Computed values

GGA-PBEsol predicts that ScGaN₂ (No. 166) has an elastic constant C13 of 98.18 GPa, an elastic constant C33 of 449.2 GPa, an elastic constant C44 of 112.7 GPa, a Poisson's ratio (Hill average) of 0.250, a longitudinal speed of sound in a polycrystal of 8.260 km/s and a transverse speed of sound in a polycrystal of 4.771 km/s. PBEsol+D3(BJ) gives CuSbTe (No. 15) (keeping the AuSbTe lattice) a calculated smallest direct gap of 0.351 eV. GGA-PBEsol gives TiGeO₄ (No. 119) (biaxially strained by -2.4% in the (001) plane) (remark: doubtful) an electron effective mass of 1.06 electron masses. WC predicts that MgMn₃STe₃ (No. 38) (remark: not the ground state) has a largest spin moment on one atom of 4.286 μB. When ZnSnP2 (I-42d) at ambient pressure is measured, the band gap is 1.66 eV. HSE06 hybrid DFT gives ZnSnP₂ (zinc tin phosphide) (No. 115) (at 2 GPa) a calculated band gap of 1.41 eV. r2SCAN meta-GGA predicts that CsPbIrH₆ (No. 156) has an electron effective mass of 0.96 electron masses. r2SCAN+SOC gives In₃SeS (No. 10) a density of states within about 0.4 eV of the Fermi level of 0.203 states/eV per atom and an energy of mixing from In3Se2 and In3S2 in the R-3m structure of 5.216 meV/atom. In the lab, InNbO4 (P2/c) shows a volume of 11.96 Å³/atom (diffraction). SevenNet-0 (machine-learned potential) predicts that InNbO4 (F-43m) has a volume of 30.6 Å³ per atom.